DFT results

Formula  Space group  experiment  Theory  Rigidity modulus [GPa]  E [GPa]
Sr$_7$YO$_8$  Fm-3m, cubic  -  r2SCAN+rVV10  66  163
Si7C  P-43m  -  r²SCAN  81  197
Ba$_6$HfO$_8$  Fm-3m, cubic  -  r²SCAN  42  107
CoRuSi2  P4/mmm  -  r²SCAN  99  262
Tl$_2$VO$_4$  P2$_1$/m, monoclinic  -  r2SCAN+U  16  45
Ni8Ge3O12(AsO4)  Pm  -  r²SCAN  69  186
Mg$_{19}$CoO$_{20}$  P4/mmm, tetragonal  -  r2SCAN+U  132  313
CaO  -  shear modulus 81 GPa, Young's modulus 181 GPa (polycrystal, 273 K)  r²SCAN  82  200